Simulation summary

| crystal | symmetry | system | lab value | theory | result |
|---|---|---|---|---|---|
| RbLi2Sb | R-3m | - | - | PBEsol+D3(BJ) | cell volume per atom 26.9 Å³ per atom |
| Ag4Zn2Si2Se3S5 | P1, No. 1 | +1.5% uniaxial strain along [100] | - | PBEsol | static k value 10.0 |
| wurtzite gallium phosphide | - | +0.5% biaxial strain in the (11-20) plane | unstrained GaP (F-43m): volume 20.24 Å³/atom (diffraction) | LDA | cell volume per atom 19.8 Å³ per atom |
| Ca2AgAl7 | P-4m2, No. 115 | - | - | OFR2 | cell volume per atom 20.4 Å³ per atom |
| GeSn4SeTe4 | I4mm | - | - | HSE06 | formation energy from the elements -0.23 eV per atom |
| TiPt4Al | Cmmm, No. 65 | - | - | HSE06 | lowest optical-branch frequency at the BZ center (negative for an imaginary mode) 63.87 1/cm |
| aluminum thiophosphate | I-4, No. 82 | +1.5% biaxial strain in the (001) plane | unstrained AlPS4 (P222): volume 23.99 Å³/atom (diffraction) | rSCAN | cell volume per atom 22.9 Å³ per atom |
| Al4NP2As | R3m, No. 160 | - | - | PET-OMat-S (machine-learned potential) | G_VRH 37.94 GPa; VRH Young's modulus 99.35 GPa; stiffness matrix element C11 129.9 GPa; stiffness matrix element C12 66.88 GPa; stiffness matrix element C13 49.89 GPa; stiffness matrix element C33 193.7 GPa |
| Zn2CdHgS3Se | Amm2, No. 38 | +2.25% biaxial strain in the (100) plane, other dimensions held | - | PBEsol | strain energy Es 10.45 meV atom⁻¹; mean in-plane stress (negative in compression) 3.125 GPa |
| Sr2PtAuZn2Si4 | C222, No. 21 | - | - | r2SCAN+rVV10+SOC | cell volume per atom 18.5 Å³ per atom |
| CaCu2Al3 | P6/mmm, No. 191 | - | - | HISS | calculated E_gap 0.00 eV |
| WNi2 | Immm, No. 71 | on the lattice of WPt2 | - | EAM (force field) | lowest optical-branch frequency at the BZ center (negative for an imaginary mode) 74.55 1/cm |
| Hf3NbAl2 | C2/m | - | - | r2SCAN-L | calculated E_gap 0.00 eV |
| Ca2CdCuGa6 | C222, No. 21 | - | - | r2SCAN | mean Cu–neighbor distance (4 nearest neighbors) 2.478 angstrom |
| Cu2SiS3 | Imm2, No. 44 | -2.25% biaxial strain in the (010) plane, other dimensions held | unstrained Cu2SiS3 (Cc): band gap 2.56 eV (powder) | HSE06 | calculated E_gap 1.35 eV |
| Ba2AuO4 | I4/mmm, No. 139 | - | - | HSE06 | mean density of states in a window of roughly ±0.2 eV centred on EF 0.051 states/eV per atom |